crystal	symmetry	system	functional	volume per atom [Å³/atom]	experiment
cubic BaO3Zr	No. 221	initial symmetry R3m	SevenNet-l3i5 (machine-learned potential)	15.4	volume 14.73 Å³/atom (diffraction)
wurtzite AlAs	-	-	DFT-PBEsol	23.0	AlAs (F-43m): volume 22.67 Å³/atom (diffraction)
Cr2MnO10Se2	No. 12	-	PBE+U	13.7	-
Mg2CdZnTe4	P3m1	P3m1 order with 40% unlike pairs	SevenNet-0 (machine-learned potential)	33.7	-